DFT results

r2SCAN gives Al2InB3SbAs5 (space group Cm, monoclinic) a mean atomic volume of 19.8 Å3/atom.

revPBE+D3(BJ) gives NaCl-type gallium nitride a mean atomic volume of 9.5 Å3/atom. When GaN (P63mc) is measured, the volume is 11.52 Å³/atom (diffraction).

EAM (force field) predicts that Fe4CoPt5 (space group P4/mmm) has a mean atomic volume of 12.8 Å3/atom.

PET-MAD-S 1.6 (machine-learned potential) predicts that ScInN2 (space group P4/mmm, tetragonal) has a mean atomic volume of 12.0 Å3/atom.

PBEsol gives Sc4In3AlN8 (space group Cm, monoclinic) a mean atomic volume of 11.4 Å3/atom.

GFN1-xTB (tight binding) predicts that InGaBAlP4 (space group Pm, monoclinic) has a mean atomic volume of 20.1 Å3/atom.

PBE predicts that NaBiO2 (space group C2/c) has a mean atomic volume of 16.1 Å3/atom. In experiments on it, the volume is 15.60 Å³/atom (diffraction).

PBE predicts that CdFeO2 (space group I4_122, tetragonal) has a mean atomic volume of 13.6 Å3/atom.

PET-OMat-S (machine-learned potential) gives cubic potassium hexafluorosilicate (space group Fm-3m, cubic) a mean atomic volume of 15.6 Å3/atom. Experimentally, it has a volume of 14.99 Å³/atom (diffraction).

rVV10 gives MnAlO2Cl2 (space group Pmm2, orthorhombic) a mean atomic volume of 15.8 Å3/atom.

PET-OMat-S (machine-learned potential) predicts that wurtzite AlP (space group P63mc) has a mean atomic volume of 20.9 Å3/atom.

r2SCAN predicts that ZrTi3Co4Sb4 (space group P-43m, cubic) has a mean atomic volume of 17.2 Å3/atom.